Q: What does r²SCAN+D3(BJ)-ATM give for AlZn2MgCa [I-4m2, No. 119]?
A: The volume is 20 Å3/atom.

Q: What does HISS give for LaScNi2Sn2 [P-3m1] (at 3 GPa)?
A: The volume is 20 Å3/atom.

Q: What does AM05 give for Ba2AgCu [R3m]?
A: The volume is 36 Å3/atom.

Task: estimate the BLYP result for Al3Zn [C2/m, No. 12].
Answer: volume 17 Å3/atom

Q: What does r²SCAN give for Sc4NbV3Si4 [I-42m]?
A: The volume is 17 Å3/atom.

Q: What does r²SCAN+SOC give for NbMoRh2Al4 [P-4m2]?
A: The volume is 15 Å3/atom.

Q: What does HSE give for ZnHf2C [P6_3/mmc, No. 194]?
A: The volume is 17 Å3/atom.

Experimentally, unstrained MnBa2TeO6 (Fm-3m) has a volume of 13.91 Å³/atom (diffraction).
Task: estimate the PBE0 result for MnBa2TeO6 [Fm-3m, No. 225] (-0.75% biaxial strain in the (001) plane) (remark: not the ground state).
Answer: volume 14 Å3/atom

Task: estimate the r²SCAN result for RuNbC [P3m1, No. 156].
Answer: volume 13 Å3/atom

Task: estimate the GGA-PBEsol result for BiMgS2I [C2/m, No. 12].
Answer: volume 25 Å3/atom

Q: What does r²SCAN-L give for Al3ZnSc2 [R-3m, No. 166]?
A: The volume is 17 Å3/atom.

Task: estimate the optB88-vdW result for Y10PN [P2/m, No. 10].
Answer: volume 28 Å3/atom

As measured, ZnGeN2 (Pna21) has a volume of 11.40 Å³/atom (diffraction).
Q: What does GGA-PBEsol give for ZnGeN2 (zinc germanium nitride) [R-3m, No. 166]?
A: The volume is 9 Å3/atom.

Task: estimate the SevenNet-l3i5 (machine-learned potential) result for InGaAl4N3P3 [Cm] (-3% uniaxial strain along [100]).
Answer: volume 16 Å3/atom

Task: estimate the PET-OMat-S (machine-learned potential) result for SnNi10Si [C2/m, No. 12].
Answer: volume 11 Å3/atom

Task: estimate the PET-OMAD-S (machine-learned potential) result for HgPb2S2Se [P-3m1, No. 164].
Answer: volume 25 Å3/atom